DFT results

At the PBEsol+D3(BJ) level, Na<sub>2</sub>La<sub>2</sub>NCl<sub>5</sub> (I4/mmm) shows a ΔH<sub>f</sub> of -1.85 eV atom⁻¹.

According to hybrid DFT (HSE06), Sb2TeO6 (Ccce) has a ρ of 6.397 g/cm^3, a mean nearest-neighbour distance of 2.000 Å, a unit-cell parameter a of 5.504 Å, a unit cell dimension b of 15.93 Å, a c of 5.530 Å and an average Te-site bond length (4 nearest neighbors) of 1.828 Å.

According to DFT (PBEsol), BiTiF6 (R-3) has a density of states N(E) averaged over approximately E<sub>F</sub> ± 0.2 eV of 0.843 states/eV per atom, a DOS spin polarization near E<sub>F</sub> of 99.99 % and a largest atomic spin magnetic moment of 0.858 μ_B.

At the DFT (r2SCAN) level, Os<sub>2</sub>PO<sub>5</sub> (I4<sub>1</sub>/amd) shows a ρ of 8.683 g/cm^3, a mean nearest-neighbour distance of 1.742 Å, a unit-cell parameter a of 5.426 Å and an average Os-site bond length (6 nearest neighbors) of 2.107 Å.

According to r2SCAN+D3(BJ)+SOC, Ti<sub>15</sub>Cd<sub>6</sub>Bi<sub>2</sub>As (Fmmm) (remark: doubtful: it includes the strain energy of another functional's geometry) has a ΔH<sub>f</sub> of -0.16 eV atom⁻¹.

According to hybrid DFT (HSE06), Lu<sub>4</sub>AsTe<sub>3</sub> (Cmmm) (at 1 GPa) has a calculated energy gap of 0.00 eV.

At the HSEsol level, LiFeBr<sub>2</sub>I<sub>2</sub> (C2) (+0.75% (001) biaxial strain) shows a calculated energy gap of 2.61 eV.

At the hybrid DFT (HSE06) level, Ga<sub>2</sub>Sb<sub>4</sub>N<sub>3</sub>P<sub>3</sub> (P3m1) shows a V/N of 20.4 A^3/atom.

At the CAM-B3LYP level, Rb<sub>2</sub>InBr<sub>4</sub>Cl (I4mm) shows a calculated energy gap of 6.54 eV.

According to r2SCAN+D4, C<sub>18</sub>H<sub>10</sub>Cl<sub>2</sub>O<sub>2</sub>S<sub>2</sub> (P-1) has a V/N of 11.1 A^3/atom. Experimentally, C18H10Cl2O2S2 (P-1) has a volume of 11.20 Å³/atom (130 K, diffraction).

According to r2SCAN+rVV10, MnNi<sub>2</sub>Al<sub>4</sub> (R-3m) has a net magnetic moment μ of 0.47 Bohr magnetons per atom.

According to DFT (r2SCAN), AgReO<sub>4</sub> (I4<sub>1</sub>cd) has a V/N of 16.7 A^3/atom. In experiments on AgReO4 (I41/a), the volume is 14.18 Å³/atom (297 K, diffraction).

According to DFT (r2SCAN), ZrMoCN (R3m) has a density of states N(E) averaged over approximately E<sub>F</sub> ± 0.2 eV of 0.369 states/eV per atom and an average v<sub>F</sub> of 5.019 10⁵ m/s.

At the vdW-DF3-opt1 level, SrPtF<sub>6</sub> (Fm-3m) shows a calculated lowest direct bandgap of 2.614 eV.

At the DFT (PBEsol) level, CoLiO2 (#194) shows a C<sub>11</sub> of 348.6 GPa, a C<sub>12</sub> of 106.1 GPa, a C<sub>13</sub> of 73.92 GPa, a C<sub>33</sub> of 269.9 GPa and a C<sub>44</sub> of -4.42 GPa.

According to PBEsol+U, LiNiO<sub>6</sub>I (P312) has a conduction-band effective mass of 2.53 m_e.

At the DFT (r2SCAN) level, La<sub>8</sub>Pd<sub>2</sub>Se<sub>2</sub>S<sub>3</sub>O (C2/m) (at 1.5 GPa) shows a unit-cell parameter a of 14.46 Å, a unit cell dimension b of 8.166 Å, a c of 8.355 Å, a ρ of 6.510 g/cm^3, a mean nearest-neighbour distance of 2.852 Å and a minimum first-shell coordination distance d<sub>min</sub> of Se of 2.984 Å.

At the LDA (VWN) level, cubic CaSiO3 perovskite (Pm-3m) (-4.5% uniaxial strain along [001], other dimensions held) shows a directionally averaged hole effective mass (harmonic mean) of 0.862 m_e.

At the r2SCAN+D3(BJ) level, TiSe<sub>3</sub> (Cmcm) (-1.2% (010) biaxial strain) shows a unit-cell parameter a of 5.245 Å, a unit cell dimension b of 18.63 Å, a c of 3.506 Å, a ρ of 5.520 g/cm^3, a mean nearest-neighbour distance of 2.452 Å and a minimum first-shell coordination distance d<sub>min</sub> of Se of 2.320 Å.

At the SCAN+rVV10 level, Ca<sub>3</sub>SeO<sub>6</sub> (R-3) shows a ΔH<sub>f</sub> of -2.48 eV atom⁻¹.

According to r2SCAN+SOC, Pd<sub>5</sub>Cu<sub>3</sub> (P4/mmm) (under +2.25% shear between [100] and [001]) has a density of states N(E) averaged over approximately E<sub>F</sub> ± 0.2 eV of 0.917 states/eV per atom.

According to DFT (r2SCAN), ordered PbS<sub>0.2</sub>Se<sub>0.2</sub>Te<sub>0.6</sub> (R3m) has a directionally averaged hole effective mass (harmonic mean) of 0.667 m_e.

According to PET-OMat-S (machine-learned potential), Co3Ni4 (I4/mmm) has a ΔH<sub>f</sub> of -0.01 eV atom⁻¹.

At the DFT (r2SCAN) level, La<sub>2</sub>FeCuGe<sub>2</sub> (P-6m2) shows a density of states N(E) averaged over approximately E<sub>F</sub> ± 0.2 eV of 0.403 states/eV per atom, a DOS spin polarization near E<sub>F</sub> of -70.58 % and a largest atomic spin magnetic moment of 2.842 μ_B.